According to DFT-PBEsol, tetragonal Mo$_2$N has a volume of 11.8 Å³/atom. Experimentally, it has a volume of 11.76 Å³/atom (diffraction). According to DFT (LDA), ZrGe (Fm-3m) has a bulk modulus of 127 GPa. According to DFT-PBEsol, a sheet of GeSSe (on the lattice of SnSSe) has a computed band gap of 0.45 eV. At the PBE+U level, Rb2Mn2Ge2O7 (P-31m) shows a net moment of 0.00 μB/atom. At the rev-vdW-DF2 level, InBN$_2$ (Pmmn) shows a volume of 11.3 Å³/atom. According to DFT-PBE, TaW2Mo2 (I4/mmm) has a lattice constant a of 3.193 Å, a lattice constant c of 16.06 Å, a density of 15.02 g/cm³ and a mean distance to the nearest neighbour of 2.751 Å. According to GFN1-xTB (tight binding), Al$_2$GaAs$_3$ (P3m1) has a shear modulus (Hill average) of 28.54 GPa, a Young's modulus (Hill average) of 74.44 GPa, a Poisson's ratio (Hill average) of 0.304, a Vickers hardness (empirical estimate) of 4.310 GPa, a longitudinal speed of sound in a polycrystal of 4.857 km/s and a transverse speed of sound in a polycrystal of 2.577 km/s. At the DFT (LDA) level, W (Im$\bar{3}$m) shows a volume of 15.3 Å³/atom. When it is measured, the volume is 15.85 Å³/atom (diffraction). According to DFT (LDA), GaLiCs$_2$H$_4$F$_2$ (C2/m) (-1% uniaxial strain along [001]) (remark: doubtful) has a hole mass (harmonic mean over directions) of 0.725 m_e. According to DFT (LDA), Co$_6$RhRu (Pmm2) (+5.4% shear strain between [010] and [001]) has a density of states within about 0.2 eV of the Fermi level of 1.155 states/eV per atom, a spin polarisation near the Fermi level of -9.77 % and a largest spin moment on one atom of 1.688 μB. At the SevenNet-l3i5 (machine-learned potential) level, In$_4$Ag$_3$Sb (Pm) shows a volume of 24.5 Å³/atom. According to DFT-PBEsol, epsilon-FeSi (P2$_1$3) has a lowest optical phonon at the zone centre (negative if imaginary) of 216.5 cm⁻¹.